Computed values

crystal & symmetry & case & measured & functional & result \\
\hline
Pt4PbSb3 & Imm2 & - & - & r²SCAN with the coupling to phonons & γ (r2SCAN) 11.91 mJ/(mol K²) \\
fluorite-type AuGa2 & - & - & - & r²SCAN & visible light transmittance of a film 10 nm thick 16 %; polarization contrast in reflectance at 633 nm 0 points; ⟨ε_2^inter⟩ (λ = 800–2500 nm) 29.3; volume-normalized absorption cross-section of a small spherical particle in water, averaged over λ = 700–1350 nm 4.1 μm² per μm³; volume-normalized absorption cross-section of a small spherical particle in water, averaged over λ = 400–700 nm 9.3 μm² per μm³ \\
O2 Rb1 Sc1 & P63/mmc, #194 & - & volume = 14.63 Å³/atom (diffraction) & HSE06 & V/N 15 Å^3/atom \\
B3 F12 K2 Li1 & P-3c1, #165 & - & - & r²SCAN+rVV10 & frequency of the lowest Γ-point optical mode -13 cm^-1; highest zone-centre phonon wavenumber with the longitudinal-optical (LO) correction 1176 cm^-1 \\
Na1 O8 Re2 Tl1 & R-3, #148 & - & - & r²SCAN+rVV10 & net magnetization 0.0 μ_B/atom \\
Ba1 Ru2 Sb2 & I4/mmm, #139 & - & - & r²SCAN & hyperbolic window width ΔE 0.00 eV; metric chroma (C*) 13; lightness L* 74; color coordinate a* -4; b* color value (+ yellow, − blue) 12; lowest of the three principal plasma energies 2.88 eV \\
Ir3 Rh6 Ti1 & C2/m, #12 & - & - & r²SCAN & net magnetization 0.0 μ_B/atom \\
Bi1 Nb6 Sn1 & Pm-3, #200 & (210)-oriented surface & - & PBEsol & electron work function 4.2 eV \\